Computed values

formula  symmetry  system  functional  atomic volume [Å³/atom]  measured
Ni$_{6}$NbHf  P$\bar{6}$m2  -  DFT-PBE  12.6  -
SnAl$_{5}$Gd$_{2}$Ba$_{3}$  P$\bar{6}$m2  -  PBE+U  29.5  -
CuNb  R$\bar{3}$m  -  DFT-PBE  15.5  -
ordered Si$_{0.5}$Ge$_{0.25}$Sn$_{0.25}$  P3m1  -  DFT-PBE  24.5  -
corundum-type Ga$_{2}$O$_{3}$  -  ε$_{biax}$ = -1.5% in the (0001) plane  DFT-PBEsol  9.6  unstrained Ga2O3 (C2/m): volume = 10.44 Å³/atom (273 K, diffraction)
MgRbBO$_{3}$  P6$_{3}$/mmc  -  MACE-MPA-0 (machine-learned potential)  12.0  -
Ta2NbSi6  C222  at 7.5 GPa  DFT-PBE  14.1  -
rock-salt LiCl  -  -  DFT (LDA)  15.3  volume = 17.00 Å³/atom (diffraction)
InGaN2  Cm  -  GFN1-xTB (tight binding)  14.9  -
Nb$_{2}$S$_{2}$SeTe  P3m1  P3m1 configuration, 31% heteroatomic pairs  PBE+D3(BJ)  20.9  -
ordered GaP$_{0.2}$As$_{0.8}$  I$\bar{4}$  ε$_{biax}$ = +0.75% in the (001) plane  GFN1-xTB (tight binding)  23.9  -
AuCo2Sn  P-6m2  spins ferromagnetic  DFT-PBEsol  16.2  -
ordered Mg$_{0.5}$Zn$_{0.5}$O  R$\bar{3}$m  -  DFT-PBEsol  9.7  -
SbBr3  C2/m  -1.6% uniaxial strain along [100]  r2SCAN+D4  34.0  unstrained SbBr3 (P212121): volume = 34.39 Å³/atom (diffraction)
SnTi$_{2}$BaO$_{6}$  R32  under 6 GPa  PET-OMat-S (machine-learned potential)  12.3  -
hcp Sc  -  -  DFT-r2SCAN  25.0  volume = 25.00 Å³/atom (diffraction)
Ti$_{3}$NbO$_{8}$  P2/m  ε$_{biax}$ = +1% in the (010) plane  DFT-r2SCAN  10.9  -
MgScAlO4  R3m  -1.6% uniaxial strain along [11-20]  DFT-PBEsol  10.7  -
WGeSi$_{2}$O$_{8}$  P3m1  -  PET-OMat-S (machine-learned potential)  21.1  -
zinc-blende GaP  F$\bar{4}$3m  ε$_{biax}$ = +0.8% in the (001) plane  DFT-PBE  21.0  unstrained GaP (F-43m): volume = 20.24 Å³/atom (diffraction)
Cd$_{2}$Ge$_{2}$N$_{3}$Cl$_{3}$  R3  -  DFT-PBEsol  16.5  -
WC-type MoN  P-6m2  -2% biaxial strain in the (10-10) plane  DFT-PBE  9.9  unstrained MoN (P63mc): volume = 10.01 Å³/atom (diffraction)
Mn3Co3GaGe  P4mm  +2% uniaxial strain along [001]  DFT-PBEsol  11.4  -
TaTiSi$_{2}$  Pmm2  under 2.5 GPa  DFT-PBE  15.1  -